First-principles data

* hexagonal zinc silicon nitride (ZnSiN2) (space group #187): rev-vdW-DF2 volume 12 Å³/atom
* MnWSb2 (space group P-3m1), on the lattice of VWSb2: PBE mean distance to the nearest neighbour 2.753 Å, mean distance from the Mn site to its 8 nearest neighbours 2.790 Å
* monoclinic Zr4Cr3N7 (space group #12): MACE-MPA-0 (machine-learned potential) bulk modulus 219 GPa
* monoclinic CdPbO2 (space group #11), at the lattice parameters of CdSnO2: PBE+D3(BJ) hole mass (harmonic mean over directions) 0.818 m_e
* ZrSn3S8, two-dimensional (2D) nanosheet, under an in-plane biaxial strain of +2.4%: r2SCAN mean electron mass 0.41 m_e
* monoclinic ZrMoO4 (space group #4): PET-OMAD-S (machine-learned potential) lowest optical phonon at the zone centre (negative if imaginary) 135.3 cm⁻¹
* hexagonal SnSiO4 (space group #187): MACE-MPA-0 (machine-learned potential) volume 23 Å³/atom
* trigonal In3NPAs (space group #156): SCAN volume 23 Å³/atom
* trigonal TaReSe3Te (space group #156), under 6 GPa: LDA density of states within about 0.2 eV of the Fermi level 0.874 states/eV per atom
* orthorhombic CsKCa2As2 (space group #47), at the lattice parameters of CsKCa2P2: PBEsol density of states within about 0.2 eV of the Fermi level 0.302 states/eV per atom
* monoclinic Ga2In2AsSb3 (space group #6): PBEsol volume 30 Å³/atom
* Co3Cu (space group P-6m2): EAM (force field) bulk modulus 164 GPa
* tetragonal MgScSe2I (space group #119), under 6 GPa: r2SCAN lattice constant a 4.080 Å, density 4.444 g/cm³, mean distance to the nearest neighbour 2.585 Å, shortest distance from Mg to its first shell of neighbours 2.515 Å, longest distance from Mg to its first shell of neighbours 2.515 Å, change in volume -10.79 %
* hexagonal molybdenum phosphide: PBEsol density of states within about 0.2 eV of the Fermi level 0.392 states/eV per atom, mean Fermi velocity 6.198 10⁵ m/s, Drude plasma energy (mean over directions) 5.521 eV, Drude plasma energy (in the basal plane) 5.223 eV, Drude plasma energy (along c) 6.075 eV, resistivity times mean free path, ρλ (mean over directions) 11.02 10⁻¹⁶ Ω m²
* cubic Al4AsP3 (space group #215): PBEsol hole mass (harmonic mean over directions) 0.309 m_e
* orthorhombic HfZrSi2O8 (space group #71): PBEsol mean electron mass 0.56 m_e
* LaYNb2O8 (space group I-4), on the lattice of LaScNb2O8: PBE mean distance to the nearest neighbour 1.949 Å, mean distance from the Y site to its 8 nearest neighbours 2.353 Å
* hexagonal SnGe (space group #194): PBEsol energy of formation 0.1 eV/atom
* orthorhombic Cu2InGaO4 (space group #58), +2% (100) biaxial strain, out-of-plane dimension fixed: PBE (remark: doubtful: the gap is so narrow that the bands may be inverted) hole mass (harmonic mean over directions) 3.311 m_e
* zinc blende gallium nitride (space group #216): r2SCAN shear modulus (Hill average) 113.2 GPa, Young's modulus (Hill average) 285.3 GPa, elastic constant C11 284.8 GPa, elastic constant C12 154.7 GPa, elastic constant C44 164.1 GPa; vs measured: C11 = 285 GPa (4.7 K, picosecond acoustics); GaN (F-43m): Young's modulus = 293 GPa (film, Berkovich nanoindentation), C12 = 149 GPa (film, 515 nm, 295 K, surface Brillouin scattering), C44 = 157.7 GPa (film, 515 nm, 295 K, surface Brillouin scattering); GaN (P63mc): shear modulus = 120 GPa (isotropic average)
* cubic sodium molybdate, (001) plane strained biaxially by +1%: PBEsol (remark: without LO-TO splitting) top optical phonon 892 cm-1; vs measured: unstrained Na2MoO4 (cubic spinel, Fd-3m): highest zone-centre phonon = 888 cm⁻¹ (powder, 300 K, Raman spectroscopy)
* tetragonal MnFePtNi (space group #99), (110) plane strained biaxially by -0.8%: PBEsol strain normal to the (110) plane 0.876 %
* rhombohedral InScO3 (space group #161), at the lattice parameters of InAlO3: PBE (remark: without LO-TO splitting) top optical phonon 774 cm-1
* MnCoB2 (space group Pmn21): PBEsol volume 8 Å³/atom
* Pb2SSe (space group R-3m), +1.5% biaxial strain in the (0001) plane: PBE energy relative to the unstrained cell 2.834 meV/atom, mean in-plane stress, positive in tension 1.078 GPa
* cubic ScCd2SbO6 (space group #225): PBE (remark: doubtful) density of states within about 0.2 eV of the Fermi level 0.040 states/eV per atom
* tetragonal TiSnS4 (space group #82), +3% axial strain in the [001] direction: PBEsol energy relative to the unstrained cell 1.527 meV/atom, uniaxial stress, positive in tension 0.633 GPa
* orthorhombic Tb3Co2Ge3 (space group #63): PBE volume 19 Å³/atom
* triclinic Si3GeN4SeO (space group #1): PBE computed smallest direct gap 3.772 eV
* monoclinic Ge5Si11 (space group #6), (010) plane strained biaxially by -1%: r2SCAN computed smallest direct gap 0.338 eV
* trigonal GaAlNP (space group #156), (0001) plane strained biaxially by -2%: PET-OMat-S+D3(BJ) (machine-learned potential) lowest optical phonon at the zone centre (negative if imaginary) 63.56 cm⁻¹
* C49 titanium disilicide (space group #63): PBEsol (remark: doubtful: the average over energy may be far from the value at the Fermi level itself, and can even change the other way) density of states within about 0.2 eV of the Fermi level 0.264 states/eV per atom